Within optB88-vdW, BiSbS2F2 [#31] is found to have a calculated Eg^dir of 1.617 eV.
tetragonal silicon disulfide [#122] (+1.6% isotropic strain within the (100) plane) was studied in sX-LDA, where its calculated Eg^dir equals 3.905 eV.
Within HSE06+D3(BJ), PtH2Br2 [Cmmm] (remark: doubtful) is found to have a calculated Eg^dir of 1.125 eV.
Within GLLB-SC, BP (boron phosphide) [#187] (-1% uniaxial strain parallel to [1-100]) is found to have a calculated Eg^dir of 1.350 eV. Measurements on BP (F-43m) find a smallest direct gap of 4.25 eV (film, photo- and electroreflectance).
Within HISS, R-niobium(V) oxide [#12] (-1% uniaxial strain parallel to [001]) is found to have a calculated Eg^dir of 5.272 eV, a strain energy Es of 1.102 meV atom⁻¹ and a σ_uniaxial (tensile > 0) of -2.671 GPa. Measurements on unstrained Nb2O5 (orthorhombic, Pbam) find a band gap of 3.5 eV.
orthorhombic lanthanum yttrium oxide (-1.2% isotropic strain within the (001) plane) was studied in evGW0@PBEsol, where its calculated Eg^dir equals 8.127 eV.
Ga3AlSb4 [#25] was studied in SCAN0, where its calculated Eg^dir equals 1.569 eV.
Within MS-B86bl, GePtO4 [I41md] is found to have a calculated Eg^dir of 1.117 eV.
B3N2As [#119] (+0.75% uniaxial strain parallel to [110]) was studied in DFT-r2SCAN, where its calculated Eg^dir equals 1.398 eV.
Within DFT-HSE06, MgZn4S5 [#160] is found to have a calculated Eg^dir of 3.453 eV and a directionally averaged hole effective mass (harmonic mean) of 0.489 mₑ.
Li2PbF6 [P-31m] was studied in RS-DDH, where its calculated Eg^dir equals 7.367 eV.
Within B3PW91, Ag2ScGaSe2Te2 [C2] is found to have a calculated Eg^dir of 2.545 eV.
Within DFT-HSE06, CsMg4PAs2 [P4/mmm] (-2% biaxial strain in the (100) plane) is found to have a calculated Eg^dir of 1.849 eV, a strain energy Es of 4.826 meV atom⁻¹ and a mean biaxial stress (tension positive) of -1.516 GPa.
Within DFT-HSE06, KZn4P3 [#166] is found to have a calculated Eg^dir of 1.386 eV.
Mg2ZrO4 [Imma] was studied in DFT (LDA), where its calculated Eg^dir equals 3.854 eV.
Within rev-vdW-DF2, CsZnBiF6 [#149] (-1.5% isotropic strain within the (10-10) plane) is found to have a calculated Eg^dir of 4.656 eV.
Within DFT-HSE06, CsO3Br [#160] is found to have a calculated Eg^dir of 5.875 eV.
Within DFT-HSE06, CdZn5S4Se2 [#156] (under +1.12% shear between [11-20] and [1-100]) is found to have a calculated Eg^dir of 1.813 eV, a strain energy Es of 0.242 meV atom⁻¹ and a shearing stress of 0.317 GPa.
Be2SnSiAs4 [I-4] (-0.8% biaxial strain in the (110) plane) was studied in evGW0@r2SCAN, where its calculated Eg^dir equals 1.562 eV.
Li3AgSi2O6 [#4] (fixed Li3AgGe2O6 cell) was studied in DFT (LDA), where its calculated Eg^dir equals 2.202 eV.
Within DD-PBE0, BaCaHf2O6 [Imm2] (on the lattice of SrCaHf2O6) is found to have a calculated Eg^dir of 6.359 eV.
Within DFT-r2SCAN, In3Al2AsSb4 [R3m] (at 4.5 GPa) is found to have a calculated Eg^dir of 0.175 eV.
Within HSE12s, YScAl2N4 [#12] (-1.2% isotropic strain within the (010) plane) is found to have a calculated Eg^dir of 2.964 eV.
SbNO [#9] (+1% isotropic strain within the (001) plane) was studied in rev-vdW-DF2, where its calculated Eg^dir equals 1.472 eV.
Within HISS, NaNb3O8 (sodium triniobate) [#15] is found to have a calculated Eg^dir of 5.315 eV.
ZrSiC2 [P3m1] (+2.4% biaxial strain in the (0001) plane) was studied in DFT-HSE06, where its calculated Eg^dir equals 1.685 eV.
CsAuCdSe2 [#67] ((001)-plane biaxial strain: +1.5%, cell clamped out of plane) was studied in RS-DDH, where its calculated Eg^dir equals 3.557 eV.
MgBr2 (magnesium bromide) [#166] was studied in DSH, where its calculated Eg^dir equals 7.232 eV. In experiments on MgBr2 (P-3m1), the band gap is 8.2 eV.
Within HSE12s, SrCO3 [R3m] (+2% uniaxial strain along [1-100]) is found to have a calculated Eg^dir of 6.920 eV, a strain energy Es of 1.875 meV atom⁻¹ and a σ_uniaxial (tensile > 0) of 2.320 GPa.
InAl2NP2 [#44] (under 2 GPa pressure) was studied in DFT-HSE06, where its calculated Eg^dir equals 1.857 eV.
Within DFT-HSE06, famatinite Cu3SbS4 (+1% uniaxial strain parallel to [100]) (remark: doubtful) is found to have a calculated Eg^dir of 0.807 eV. In the lab, unstrained Cu3SbS4 (famatinite, I-42m) shows a band gap of 0.74 eV (298 K).
Within HSEsol, Mg2Cd2STe3 [Cm] (at 1 GPa) is found to have a calculated Eg^dir of 2.106 eV.